- TaPt<sub>2</sub>S<sub>2</sub>Se<sub>4</sub> (space group P3m1), +2% uniaxial strain along [11-20]: r2SCAN+rVV10 density of states within about 0.2 eV of the Fermi level 0.261 states/eV per atom
- Ru<sub>2</sub>TaVO<sub>8</sub> (space group Imm2), +2.4% biaxial strain in the (010) plane, other dimensions held: PET-MAD-S 1.6 (machine-learned potential) energy relative to the unstrained cell 21.84 meV/atom, mean in-plane stress, positive in tension 12.81 GPa
- Ge<sub>3</sub>S<sub>2</sub>Te<sub>4</sub> (space group P3m1): rev-vdW-DF2 density of states within about 0.2 eV of the Fermi level 0.745 states/eV per atom
- Sr<sub>2</sub>SiGeH<sub>12</sub> (space group R-3m), -1.2% biaxial strain in the (0001) plane: r2SCAN mean electron mass 0.32 electron masses
- Rb<sub>2</sub>TeO<sub>2</sub>F<sub>4</sub> (space group I4/m): r2SCAN bulk modulus 14 GPa
- Mn2RuSn (space group F-43m), spins up-down-up-down: PBEsol net moment 0.00 μB per atom
- ordered Ga<sub>0.4</sub>In<sub>0.6</sub>N (space group C2/m): HSE06 mean distance from the In site to its 6 nearest neighbours 2.286 Å
- PdNi<sub>5</sub>Te<sub>6</sub>Se<sub>2</sub> (space group R3m), at 2 GPa: r2SCAN change in volume -2.176 %
- SrGeF (space group R-3m), +6.75% shear strain between [1-100] and [11-20]: HSE06 mean distance to the nearest neighbour 2.495 Å, shortest distance from Sr to its first shell of neighbours 2.486 Å, longest distance from Sr to its first shell of neighbours 2.562 Å
- Mg<sub>3</sub>TeSe<sub>2</sub> (space group Immm): TPSS onset of strong absorption (10 per μm) 3.281 eV, reflectance at 589 nm 25.01 %, refractive index at 589 nm 3.001, extinction coefficient at 589 nm 0.015, refractive index at 193 nm 2.181, extinction coefficient at 193 nm 2.552
- LiNbO3-type ZnTiO<sub>3</sub>: HSE06 density 5.217 g/cm³, mean distance to the nearest neighbour 1.887 Å [experimental value: ZnTiO3 (R-3): density = 5.16 g/cm³]
- CsCl-type RhGa: GAM energy of formation -1.00 eV per atom [experimental value: formation enthalpy = -146 kJ/mol (give or take 0.024, by direct synthesis calorimetry)]
- CO2 (space group P42/mnm): HSE06+D3 theoretical band gap 8.32 eV
- Ni2AuCuIn8 (space group P422), +0.75% shear strain between [001] and [110]: r2SCAN+SOC density of states within about 0.4 eV of the Fermi level 0.404 states/eV per atom
- ordered GaSe<sub>0.75</sub>S<sub>0.25</sub> (space group P6<sub>3</sub>mc), at 3 GPa: r2SCAN+D3(BJ) theoretical band gap 1.26 eV
- Zr<sub>4</sub>AlN<sub>5</sub> (space group R-3m): MACE-MPA-0 (machine-learned potential) shear modulus (Hill average) 112.4 GPa, Young's modulus (Hill average) 290.6 GPa, elastic constant C11 363.1 GPa, elastic constant C12 164.0 GPa, elastic constant C13 161.1 GPa, elastic constant C33 404.6 GPa